crystal & symmetry & system & method & remark & result & measured \\
\hline
NiWO4 & P2/c & Gd substituting for W, 1 in 4 & TASK & not the ground state & largest spin moment on one atom 6.715 μB & - \\
VSn2S5Se & Cm & sheet, 1 layer & HSE06+D3(BJ) & - & largest spin moment on one atom 1.101 μB & - \\
U$_2$O$_2$Te(101) & I4/mmm & thickness t = 11.1 Å & r²SCAN & - & largest spin moment on one atom 2.725 μB & - \\
FePdTe$_4$ & P2/m & - & HSE06 & - & largest spin moment on one atom 1.598 μB & - \\
H$_2$MnOCl$_2$ & Pnma & - & SCAN & - & largest spin moment on one atom 4.550 μB & - \\
GdNbO4 & C2/c & - & r2SCAN+SOC & - & largest spin moment on one atom 6.698 μB; largest orbital moment on one atom, in size 0.007 μB & - \\
RbAgH$_2$Br$_4$ & I222 & substitutional S on the Br site, substitution level 1/16 & r²SCAN & doubtful: the result may have an error that comes from the set-up or the analysis & largest spin moment on one atom 0.171 μB & - \\
Cu$_3$Nb$_2$O$_8$ & P-1 & - & r²SCAN & not the ground state & largest spin moment on one atom 0.681 μB & ordered moment 0.69 μB (triclinic, polar helicoidal magnetic phase, powder, for Cu, 1.6 K) \\
ordered RbCuMnTe$_{0.5}$S$_{1.5}$ & C2 & - & LDA & not the ground state & largest spin moment on one atom 4.339 μB & - \\
Fe$_2$CoNi(11-20) & R3m & thickness t = 4.9 Å & r²SCAN & - & largest spin moment on one atom 3.217 μB & - \\
CdCo$_2$F$_6$ & P-31m & - & r2SCAN+rVV10 & - & largest spin moment on one atom 2.692 μB & - \\
Ag$_2$Cu$_2$O$_3$ & Fddd & - & HSE06 & - & largest spin moment on one atom 0.688 μB & - \\